La3BN4 (R-3c), (11-20) surface, against: water
functional: band alignment in DD-RSH-CAM (as a correction to r2SCAN)
energy offset E$_{CBM}$ − E(H⁺/H₂) at pH 7 (DD-RSH-CAM, vacuum scale): 3.16 eV
E(O₂/H₂O) − E$_{VBM}$ at pH 7 from DD-RSH-CAM: -2.18 eV
limiting overpotential available for photocatalytic splitting of neutral water from DD-RSH-CAM: -2.18 eV

wüstite (iron(II) oxide)
functional: r2SCAN
mass per unit volume: 6.16 g cm⁻³
energy of cohesion: 4.97 eV atom⁻¹
DOS(E$_{F}$): 0.583 per eV per atom
measured: density 5.7 g/cm³ (wüstite), cohesive energy 932 kJ/mol (heats of formation)

monoclinic Hf$_{3}$Te$_{2}$S$_{2}$Br$_{4}$ (P2/m)
functional: r2SCAN
mass per unit volume: 5.75 g cm⁻³
decomposition energy (negative if stable): 22 meV atom⁻¹
energy of cohesion: 4.64 eV atom⁻¹

K3Au3SbAs (R3m)
functional: r2SCAN+rVV10
remark: the crystal is unstable
−ΔE$_{rxn}$ for O$_{2}$ uptake: 5.82 eV per molecule

rhombohedral yttrium metaborate (R3)
functional: r2SCAN
E$_{f}$: -2.90 eV atom⁻¹

monoclinic sodium molybdenum fluoride NaMoF$_{6}$ (C2/m)
functional: r2SCAN+U
mass per unit volume: 2.92 g cm⁻³
decomposition energy (negative if stable): -29 meV atom⁻¹

NiFeN (P4/mmm)
functional: PBE
magnetization M: 0.00 Bohr magnetons per atom

orthorhombic Li$_{7}$Rh$_{2}$Ga intermetallic (Imma)
functional: r2SCAN
magnetization M: 0.00 Bohr magnetons per atom

Ta3Ru (Pm-3n)
functional: r2SCAN
E$_{f}$: -0.30 eV atom⁻¹

hexagonal TaRhSn intermetallic (P6$_{3}$/mmc)
functional: r2SCAN
E$_{f}$: -0.29 eV atom⁻¹

monoclinic manganese dioxide (C2/m), element: Li
functional: r2SCAN+U
mean binding energy of lithium in the interstices: 3.38 eV atom⁻¹
average Li insertion potential vs. Li metal: 3.38 V
volume increase of the Li-filled structure relative to the unfilled host: 13.1 %
number of Li atoms inserted per formula unit: 0.4
E$_{hull}$ of the Li-filled phase (that phase excluded from the hull): 34 meV atom⁻¹

orthorhombic cesium samarium cadmium telluride CsSmCdTe$_{3}$ (Cmcm)
functional: r2SCAN
remark: 4f levels left out
calculated bandgap energy: 1.89 eV

SmAu2Ge2 (I4/mmm, No. 139)
functional: r2SCAN
current spin polarization (I$_{maj}$ − I$_{min}$)/(I$_{maj}$ + I$_{min}$): 0.0 %

Ba2SiTeS3 (P21/m)
functional: HSEsol
calculated smallest direct band-gap energy E$_{g}$,dir: 3.24 eV
calculated E$_{g}$^SOC: 3.00 eV
mass per unit volume: 4.28 g cm⁻³
decomposition energy (negative if stable): 19 meV atom⁻¹

orthorhombic iron ruthenium phosphide FeRuP (Pnma)
functional: r2SCAN
V/N: 13.0 Å³/atom

orthorhombic scandium hafnium germanide ScHfGe$_{2}$ (Amm2)
functional: r2SCAN
magnetization M: 0.00 Bohr magnetons per atom

orthorhombic promethium magnesium oxide Pm$_{2}$MgO$_{4}$ (Pbam)
functional: HSE06
remark: 4f levels left out
calculated bandgap energy: 3.86 eV

GdZnAl (P63/mmc)
functional: r2SCAN
E$_{f}$: -0.48 eV atom⁻¹

L12 LuPd$_{3}$
functional: PBE
calculated bandgap energy: 0.00 eV
measured: band gap 0 eV (a metal, no gap)

tetragonal cesium rubidium selenide CsRbSe (P4/nmm)
functional: PBEsol
magnetization M: 0.00 Bohr magnetons per atom

cubic MgZrCo$_{4}$ intermetallic (F-43m)
functional: PBE
E$_{f}$: -0.23 eV atom⁻¹

monoclinic chromium vanadium oxide Cr$_{2}$V$_{5}$O$_{8}$ (C2/m)
functional: r2SCAN+U
calculated bandgap energy: 0.87 eV

tetragonal scandium copper germanide ScCu$_{2}$Ge$_{2}$ (I4/mmm)
functional: r2SCAN
magnetization M: 0.00 Bohr magnetons per atom

PaTaO5 (Pma2)
functional: r2SCAN
mass per unit volume: 8.14 g cm⁻³
decomposition energy (negative if stable): 17 meV atom⁻¹
energy of cohesion: 7.55 eV atom⁻¹